{"formula": "CaCO3-IIIb", "sg": "P-1, #2", "xc": "DFT-HSE06", "theoretical widest gap in the density of states around E_F [eV]": 7.101, "theoretical highest occupied to lowest unoccupied eigenvalue gap [eV]": 7.101}
{"formula": "tetragonal SrTiO3", "sg": "I4/mcm", "case": "As substituting for Ti, 1 in 8", "xc": "DFT-HSE06", "theoretical widest gap in the density of states around E_F [eV]": 3.425, "theoretical highest occupied to lowest unoccupied eigenvalue gap [eV]": 0.000, "experiment": "undoped SrTiO3 (perovskite, I4/mcm): band gap = 3.26 eV (single crystal, 3 K, optical absorption)"}
{"formula": "Hf4ZrS9Se", "sg": "P3m1", "xc": "rVV10", "theoretical widest gap in the density of states around E_F [eV]": 0.443, "theoretical highest occupied to lowest unoccupied eigenvalue gap [eV]": 0.443}
{"formula": "Ga2Al3BN6", "sg": "R3", "case": "neutral B vacancy, 48-atom cell", "xc": "B3LYP", "theoretical widest gap in the density of states around E_F [eV]": 2.951, "theoretical highest occupied to lowest unoccupied eigenvalue gap [eV]": 1.587, "net spin magnetisation per cell [μB]": 3, "largest on-site spin moment [μB]": 0.552}